First-principles data

Q: What does LDA give for Cd$_3$GeI$_8$ in R-3m, #166 (remark: doubtful: it includes the strain energy of another functional's geometry)?
A: The formation energy per atom is -0.81 eV atom⁻¹.

Q: What does HISS+SOC give for LuScZnIn in I4/mmm, #139 ((110) biaxial strain, ε = +3%)?
A: The average DOS within approximately ±0.2 eV of the Fermi level is 0.496 states/eV per atom, the E$_{strained}$ − E$_{unstrained}$ is 10.07 meV per atom and the ⟨σ$_∥$⟩ (tension positive) is 2.527 GPa.

Q: What does GGA-PBEsol give for PdPtNi$_2$GeSi in P4mm, #99 (under uniaxial strain of -0.8% in the [110] direction)?
A: The average DOS within approximately ±0.2 eV of the Fermi level is 0.177 states/eV per atom, the E$_{strained}$ − E$_{unstrained}$ is 0.651 meV per atom and the uniaxial normal stress (compression negative) is -2.012 GPa.

Task: estimate the GGA-PBEsol result for Mo$_3$Pd in Pm-3n, #223 (remark: without LO-TO splitting).
Answer: highest optical phonon frequency at Γ 254 cm⁻¹

Q: What does r²SCAN give for Pb$_4$Ge$_3$Sn in R3m, #160?
A: The frequency of the lowest Γ-point optical mode (negative values denote imaginary frequencies) is 18.42 cm⁻¹.

Task: estimate the r²SCAN+D3(BJ)-ATM result for Ga$_4$BP$_5$ in R3m, #160.
Answer: hole effective mass m$_h$* harmonically averaged over directions 0.235 m_e

Q: What does HISS give for ScTiNO$_2$ in I2$_1$2$_1$2$_1$, #24?
A: The frequency of the lowest Γ-point optical mode (negative values denote imaginary frequencies) is -46.85 cm⁻¹.

Q: What does HSE give for CdSe in Fm-3m?
A: The mean atomic volume is 23.0 A^3/atom.
When CdSe (P63mc) is measured, the volume is 28.05 Å³/atom (diffraction).